Simulation summary

cubic BAs in F-43m (at 5 GPa) was studied in DFT-PBEsol, where its mean atomic volume equals 13.1 Å^3/atom. Experimentally, BAs (F-43m) at ambient pressure has a volume of 13.63 Å³/atom (diffraction).
Within revPBE, HfSiC2 in P3m1 (+1.6% biaxial strain in the (0001) plane) is found to have a mean atomic volume of 13.8 Å^3/atom.
Within DFT-PBE, zinc-blende InP in F-43m (+0.75% biaxial strain in the (111) plane) is found to have a mean atomic volume of 26.6 Å^3/atom. As measured, unstrained InP (F-43m) has a volume of 25.41 Å³/atom (diffraction).
Within DFT (LDA), cubic intermetallic YPd2Sn in Fm-3m is found to have a mean atomic volume of 18.2 Å^3/atom. When it is measured, the volume is 18.96 Å³/atom (diffraction).
Heusler AlPd2Hf (at 4 GPa) was studied in PET-OMAD-S (machine-learned potential), where its mean atomic volume equals 15.6 Å^3/atom.
cubic intermetallic Li3Au in Fm-3m (+1.5% strain applied along the [001] axis) was studied in DFT (LDA), where its mean atomic volume equals 14.4 Å^3/atom. Experimentally, unstrained Li3Au (Fm-3m) has a volume of 15.64 Å³/atom (diffraction).
TaRuSb in F-43m was studied in PET-OMAD-S (machine-learned potential), where its mean atomic volume equals 19.1 Å^3/atom.
Within CHGNet 0.3.0 (machine-learned potential), rutile SnO2 in P4_2/mnm (biaxially strained by -2% in the (001) plane) is found to have a mean atomic volume of 12.3 Å^3/atom. In experiments on unstrained SnO2 (P42/mnm), the volume is 11.92 Å³/atom (diffraction).